First-principles data

Crystal	Symmetry	Case	Method	Remark	ω$_{max}$(Γ) [1/cm]	experiment
Cu2GaAlO4	Pnnm	-	PET-OMAD-S (machine-learned potential)	without LO-TO splitting	766	-
potassium hexafluoroniobate(V)	#225	-	PBEsol	without LO-TO splitting	670	-
CdLa$_{2}$N$_{2}$	#139	-	PBEsol	doubtful: two programs disagree under PBEsol; without LO-TO splitting	412	-
CoNiTa	#194	on the lattice of TaIrCo	PBEsol	without LO-TO splitting	217	-
WNi3	Pm-3n	-	PET-OMat-S (machine-learned potential)	without LO-TO splitting	400	-
Pb6SSe5	C2/m	-	PBEsol	without LO-TO splitting	167	-
RbLiHgF6	P312	-	r²SCAN	without LO-TO splitting	463	-
Mg4AuCu3	P4/mmm	-	PET-MAD-S 1.6 (machine-learned potential)	without LO-TO splitting	291	-
MnNi$_{4}$	#71	-	MACE-MPA-0 (machine-learned potential)	without LO-TO splitting	231	-
elemental sulfur	#67	at 1.5 GPa	PET-OMat-S+D3(BJ) (machine-learned potential)	doubtful: it relaxed to a cell whose proportions differ from the given one's by over 8%; without LO-TO splitting	741	S (Fddd) at ambient pressure: highest zone-centre phonon 476.8 cm⁻¹ (vibrational spectroscopy below 20 K)
Ag$_{2}$Ga$_{2}$S$_{3}$Te	#5	-1.5% biaxial strain in the (010) plane	HSE06	without LO-TO splitting	354	-
zinc-blende InP	F-43m	-	PBEsol	without LO-TO splitting	296	highest zone-centre phonon 305 cm⁻¹ (zinc blende, single crystal, 300 K, Raman scattering)
Ag4Au4Ge	I4/mmm	-	r²SCAN	without LO-TO splitting	142	-
AgMnO$_{2}$	#12	+1% biaxial strain in the (100) plane	r²SCAN	not the ground state; without LO-TO splitting	635	-
AuNiSn	#139	-	r²SCAN	without LO-TO splitting	199	-
GaLa$_{4}$Mg$_{3}$	#166	+1.5% uniaxial strain along [1-100]	MACE-MPA-0 (machine-learned potential)	without LO-TO splitting	196	-
WAs2	C2/m	-1.2% biaxial strain in the (010) plane	PBEsol	without LO-TO splitting	309	-
La$_{2}$NiPtZn$_{4}$	#38	-	SevenNet-l3i5 (machine-learned potential)	without LO-TO splitting	185	-
F$_{6}$PbRb$_{2}$Zn	#225	at 7.5 GPa	PBEsol	without LO-TO splitting	558	-
diamond (carbon)	-	+3% biaxial strain in the (110) plane	r²SCAN	without LO-TO splitting	1301	unstrained C (diamond, Fd-3m): highest zone-centre phonon 1332 cm⁻¹ (single crystal, Raman)
HgS$_{4}$Te$_{2}$Zn$_{5}$	#146	+3% shear strain between [11-20] and [0001]	HSE06	without LO-TO splitting	309	-
barium silicide	#191	-2% biaxial strain in the (11-20) plane	r²SCAN	doubtful: the k-mesh, or the interpolation on it, may be too coarse; without LO-TO splitting	434	BaSi2 (orthorhombic, Pnma): highest zone-centre phonon 486 cm⁻¹ (film, Raman microscopy)
TiRh2	Cmmm	-0.5% biaxial strain in the (001) plane	r²SCAN	without LO-TO splitting	282	-
LaO$_{6}$PbSb	#149	at 15 GPa	PBEsol	without LO-TO splitting	714	-